Crystal  Space group  System  observed  Theory  Remark  Result
monoclinic Bi2SrO4  No. 12  ε_biax = -1% in the (100) plane  -  r²SCAN+D3(BJ)  -  electron band mass 0.47 mₑ
tetragonal Al3Ni2Co3Ti2  No. 99  +4.5% uniaxial strain parallel to [100]  -  DFT (r2SCAN)  -  electronic DOS in a window of about ±0.2 eV centered on the Fermi energy 0.504 states/eV per atom; degree of spin polarisation around EF 35.16 %; largest atomic spin magnetic moment 1.309 Bohr magnetons
delafossite GaAgO2  No. 166  -  GaAgO2 (Pna21): volume 13.59 Å³/atom (293 K, diffraction)  DFT (PBEsol)  -  average volume per atom 11.9 A^3/atom
tetragonal AlInTe2  No. 122  -  -  DFT (PBEsol)  doubtful: the cell is unstable against strain in DFT  elastic stiffness c11 53.81 GPa; elastic stiffness c12 35.66 GPa; elastic stiffness c13 14.57 GPa; elastic stiffness c33 20.84 GPa; elastic stiffness c44 8.34 GPa